Simulation summary

Q: What does PBE give for TiCrN2 (P-6m2)?
A: The volume is 10.4 Å³ per atom.

Task: estimate the r²SCAN result for GaP (R-3m, rhombohedral) (biaxially strained by +0.5% in the (11-20) plane) (remark: without LO-TO splitting).
Answer: top zone-centre optical mode 460 1/cm
Experimentally, unstrained GaP (F-43m) has a highest zone-centre phonon of 366 cm⁻¹ (300 K, infrared reflectivity).

Q: What does LDA give for O₄SiSn (Pc, monoclinic)?
A: The volume is 15.2 Å³ per atom.

Task: estimate the PBE result for PTa (P6₃/mmc, hexagonal) (under 2.5 GPa).
Answer: unit-cell edge length a 3.278 Å, lattice parameter c 6.721 Å, theoretical density 11.25 g cm⁻³, nearest-neighbor distance averaged over all atoms 2.531 Å, minimum first-shell distance around P 2.531 Å and longest P bond length in the first coordination shell 2.531 Å
Experimentally, PTa (tetragonal, I41md) at ambient pressure has a density of 11.15 g/cm³.

Task: estimate the LDA result for Cd5S4Se (R3m).
Answer: electron effective mass m* 0.10 m_e

Task: estimate the SevenNet-0+D3(BJ) (machine-learned potential) result for B₅InN₆ (Amm2, orthorhombic).
Answer: volume 11.1 Å³ per atom

Task: estimate the rev-vdW-DF2 result for PbS (P63mc).
Answer: min. optical phonon freq. at Γ (imag. as negative) 32.98 1/cm

Task: estimate the PBE result for FeGePdSi (P2₁, monoclinic).
Answer: theoretical density 8.137 g cm⁻³, nearest-neighbor distance averaged over all atoms 2.368 Å, unit-cell edge length a 4.739 Å, b 4.716 Å, lattice parameter c 4.810 Å and lattice angle β of the conventional cell 93.15 °

Task: estimate the PBE result for O₈Ta₃W (Cmmm, orthorhombic) (biaxially strained by +1% in the (001) plane).
Answer: N(E) within ~0.4 eV of EF 0.433 states/eV per atom, E_strain 3.196 meV/atom and average in-plane stress (tensile positive) 4.725 GPa

Q: What does PBE0@PBE give for HfO₈Si₂Sn (I-4m2, tetragonal)?
A: The calculated energy band gap is 5.14 eV.

Task: estimate the PBEsol result for C₂GeTi₄Zn (P-6m2, hexagonal) (biaxially strained by +2% in the (10-10) plane).
Answer: N(E) within ~0.2 eV of EF 0.513 states/eV per atom

Q: What does r²SCAN give for ReO3-type O₃W (biaxially strained by -1% in the (001) plane) (remark: doubtful)?
A: The direction-averaged hole mass mh (harmonic mean) is 1.634 m_e.

Q: What does PBE give for IrRhCo8 (P3m1) (+1.5% biaxial strain in the (0001) plane)?
A: The unit-cell edge length a is 2.626 Å, the lattice parameter c is 20.18 Å, the theoretical density is 10.56 g cm⁻³, the nearest-neighbor distance averaged over all atoms is 2.504 Å, the minimum first-shell distance around Ir is 2.609 Å and the longest Ir bond length in the first coordination shell is 2.626 Å.

Q: What does PBEsol give for TaSiC2 (P3m1) (-0.5% biaxial strain in the (0001) plane)?
A: The volume is 12.0 Å³ per atom.

Task: estimate the PBEsol+U result for CdMg₃O₆Zn₂ (P31m, trigonal) (remark: without LO-TO splitting).
Answer: top zone-centre optical mode 549 1/cm

Q: What does HSE06@PBE give for Ga4N3P (P-6m2)?
A: The calculated energy band gap is 0.95 eV.

Q: What does LDA give for AlInPSb (R3m, rhombohedral)?
A: The min. optical phonon freq. at Γ (imag. as negative) is 52.07 1/cm.

Q: What does rSCAN give for bcc Sb?
A: The calculated energy band gap is 0.00 eV.
Experiment gives Sb (amorphous) a band gap of 0.1 eV.

Q: What does MACE-MPA-0 (machine-learned potential) give for CuO₄Zn₃ (P3m1, trigonal) (remark: without LO-TO splitting)?
A: The top zone-centre optical mode is 491 1/cm.

Task: estimate the r2SCAN+D3(BJ) result for NbMo3S8 (Pmm2).
Answer: volume 18.2 Å³ per atom

Q: What does PET-MAD-S 1.6 (machine-learned potential) give for W3Re (P2/m) (remark: without LO-TO splitting)?
A: The top zone-centre optical mode is 194 1/cm.

Task: estimate the r²SCAN result for BCIn (P-6m2, hexagonal).
Answer: theoretical density 6.191 g cm⁻³, nearest-neighbor distance averaged over all atoms 2.038 Å, unit-cell edge length a 2.838 Å, lattice parameter c 5.294 Å and In-site bond length averaged over the 18 nearest neighbours 3.021 Å

Task: estimate the PBEsol result for perovskite BaO₃Sn.
Answer: formation energy from the elements -2.30 eV atom⁻¹

Q: What does LAK give for MnNiPdPt (Pmmm, orthorhombic)?
A: The N(E) within ~0.2 eV of EF is 0.441 states/eV per atom, the average band velocity magnitude at EF is 5.275 10⁵ m/s, the spin polarization ratio near the Fermi energy is -25.71 % and the maximum site-projected spin moment is 3.926 μ_B.

Task: estimate the LDA result for GeSi4 (R3m).
Answer: direction-averaged hole mass mh (harmonic mean) 0.192 m_e

Q: What does PBE give for CuSi3 (P-6m2) (remark: without LO-TO splitting)?
A: The top zone-centre optical mode is 233 1/cm.

Task: estimate the HSE06@PBE result for a sheet of PbF2.
Answer: VBM depth below vacuum 8.07 eV

Task: estimate the PET-OMat-S (machine-learned potential) result for LiZn (P4/mmm, tetragonal) (remark: doubtful).
Answer: volume 14.7 Å³ per atom
In the lab, LiZn (Fd-3m) shows a volume of 15.14 Å³/atom (diffraction).

Task: estimate the PBEsol result for Cs2LiAsI6 (P4/mmm) (+1% biaxial strain in the (001) plane).
Answer: volume 39.4 Å³ per atom

Q: What does MACE-MPA-0 (machine-learned potential) give for Pb2SnHfO6 (P4/mmm) (remark: without LO-TO splitting)?
A: The top zone-centre optical mode is 716 1/cm.

Q: What does PBE give for LaO₄Ta (P4/mmm, tetragonal) (same cell size and shape as LuTaO₄)?
A: The calculated energy band gap is 1.59 eV.

Task: estimate the rev-vdW-DF2 result for BaO₆SrTi₂ (Amm2, orthorhombic).
Answer: calculated direct band gap 2.337 eV
Experiment gives BaO6SrTi2 (alloy, Pm-3m) a smallest direct gap of 3.96 eV (film, optical transmittance).